* GaInCu2O4 (C2/m, #12), 2.5 GPa: PBE0 calculated Eg 2.71 eV
* ordered Mg0.5Zn0.5Se (R3m, #160), under biaxial strain of +1.5% in the (0001) plane: HSE06@PBE calculated Eg 2.60 eV
* Pt2Ni2GeSi3 (Pm), +2% uniaxial strain along [100]: PBEsol calculated Eg 0.00 eV
* B3N2P (Imm2), +1.6% uniaxial strain along [100], other dimensions held: BLYP+D3(BJ) calculated Eg 1.36 eV
* hexagonal gallium nitride, -2% [0001] uniaxial strain: PBEsol calculated Eg 1.96 eV; vs expt.: unstrained GaN (P63mc): band gap 3.34 eV
* rhombohedral potassium niobate (R3m, #160): HSE06@PBE calculated Eg 4.27 eV
* rock salt potassium hydride: GW (G0W0@PBE) calculated Eg 6.10 eV
* CsCl-type cesium bromide: GW (G0W0@PBE) calculated Eg 6.40 eV; vs expt.: band gap 7.3 eV
* Zr3Ge3N8 (R3), -1% biaxial strain in the (0001) plane: HSE06@PBE calculated Eg 3.47 eV
* NbYO2Se2 (P-4m2, #115), same cell size and shape as YNbO2S2: PBE calculated Eg 0.00 eV
* YTaO4 (yttrium tantalate) (P-4m2, #115), 3 GPa: PBE calculated Eg 2.36 eV; vs expt.: YTaO4 (phase not stated): optical gap 5.1 eV (undoped, absorption and luminescence spectra)
* TaAl3 (tantalum trialuminide) (I4/mmm, #139), same cell size and shape as HfAl3: PBE calculated Eg 0.00 eV; vs expt.: unstrained TaAl3 (I4/mmm): band gap 0 eV (metallic, no gap)